Relaxed structures from a DFT study of ZnTe (F-43m) with Al on 1.56% of the Zn sites (2.8×10²⁰ cm⁻³); periodic array of neutral dopants, at the undoped r2SCAN+rVV10 lattice

They can include metastable forms, forms that only their symmetry keeps from distorting, and reference structures, such as a clean host or a free molecule. Many lattices were held, and may come from another functional.

A doped cell (1 Al, 64 Te and 63 Zn atoms), relaxed in r2SCAN on the undoped crystal's lattice:
128
Lattice="0 12.1628 12.1628 12.1628 0 12.1628 12.1628 12.1628 0" pbc="T T T"
Al 0 0 0
Zn 6.081 6.081 -0.001
Te 1.526 1.526 1.526
Te 4.559 4.559 1.523
Te 7.604 7.604 1.523
Te 10.637 10.637 1.526
Te 4.559 1.523 4.559
Te 1.523 4.559 4.559
Te 7.602 4.561 4.561
Te 4.561 7.602 4.561
Te 10.64 7.604 4.559
Te 7.604 10.64 4.559
Te 13.683 10.643 4.57
Te 10.643 13.683 4.57
Zn 6.081 -0.001 6.081
Zn -0.001 6.081 6.081
Zn 6.081 6.081 6.081
Zn 12.164 6.081 6.081
Zn 9.123 9.123 6.084
Zn 6.081 12.164 6.081
Zn 12.163 12.163 6.094
Zn 15.203 15.203 6.084
Te 7.604 1.523 7.604
Te 4.561 4.561 7.602
Te 10.64 4.559 7.604
Te 1.523 7.604 7.604
Te 7.602 7.602 7.602
Te 13.682 7.601 7.601
Te 4.559 10.64 7.604
Te 10.642 10.642 7.603
Te 16.724 10.643 7.601
Te 7.601 13.682 7.601
Te 13.684 13.684 7.603
Te 10.643 16.724 7.601
Zn 9.123 6.084 9.123
Zn 6.084 9.123 9.123
Zn 12.164 9.122 9.122
Zn 9.122 12.164 9.122
Zn 15.203 12.161 9.122
Zn 12.161 15.203 9.122
Zn 18.241 15.203 9.123
Zn 15.203 18.241 9.123
Te 10.637 1.526 10.637
Te 7.604 4.559 10.64
Te 13.683 4.57 10.643
Te 4.559 7.604 10.64
Te 10.642 7.603 10.642
Te 16.724 7.601 10.643
Te 1.526 10.637 10.637
Te 7.603 10.642 10.642
Te 13.683 10.642 10.642
Te 19.756 10.643 10.643
Te 4.57 13.683 10.643
Te 10.642 13.683 10.642
Te 16.723 13.684 10.642
Te 7.601 16.724 10.643
Te 13.684 16.723 10.642
Te 10.643 19.756 10.643
Zn 6.081 6.081 12.164
Zn 12.163 6.094 12.163
Zn 9.122 9.122 12.164
Zn 15.203 9.122 12.161
Zn 6.094 12.163 12.163
Zn 12.163 12.163 12.163
Zn 18.232 12.163 12.163
Zn 9.122 15.203 12.161
Zn 15.203 15.203 12.164
Zn 21.264 15.225 12.192
Zn 12.163 18.232 12.163
Zn 15.225 21.264 12.192
Te 10.643 4.57 13.683
Te 7.601 7.601 13.682
Te 13.684 7.603 13.684
Te 4.57 10.643 13.683
Te 10.642 10.642 13.683
Te 16.723 10.642 13.684
Te 7.603 13.684 13.684
Te 13.683 13.683 13.683
Te 19.756 13.683 13.683
Te 10.642 16.723 13.684
Te 16.724 16.724 13.682
Te 13.683 19.756 13.683
Zn 15.203 6.084 15.203
Zn 12.161 9.122 15.203
Zn 18.241 9.123 15.203
Zn 9.122 12.161 15.203
Zn 15.203 12.164 15.203
Zn 21.264 12.192 15.225
Zn 6.084 15.203 15.203
Zn 12.164 15.203 15.203
Zn 18.238 15.209 15.209
Zn 24.296 15.225 15.225
Zn 9.123 18.241 15.203
Zn 15.209 18.238 15.209
Zn 21.28 18.25 15.209
Zn 12.192 21.264 15.225
Zn 18.25 21.28 15.209
Zn 15.225 24.296 15.225
Te 10.643 7.601 16.724
Te 7.601 10.643 16.724
Te 13.684 10.642 16.723
Te 10.642 13.684 16.723
Te 16.724 13.682 16.724
Te 13.682 16.724 16.724
Te 19.765 16.724 16.724
Te 16.724 19.765 16.724
Zn 15.203 9.123 18.241
Zn 12.163 12.163 18.232
Zn 9.123 15.203 18.241
Zn 15.209 15.209 18.238
Zn 18.244 18.244 18.244
Zn 21.28 21.28 18.238
Zn 21.28 15.209 18.25
Zn 15.209 21.28 18.25
Te 10.643 10.643 19.756
Te 13.683 13.683 19.756
Te 16.724 16.724 19.765
Te 19.765 19.765 19.765
Zn 15.225 12.192 21.264
Zn 12.192 15.225 21.264
Zn 18.25 15.209 21.28
Zn 21.28 18.238 21.28
Zn 15.209 18.25 21.28
Zn 18.238 21.28 21.28
Zn 24.296 21.264 21.264
Zn 21.264 24.296 21.264
Zn 15.225 15.225 24.296
Zn 21.264 21.264 24.296
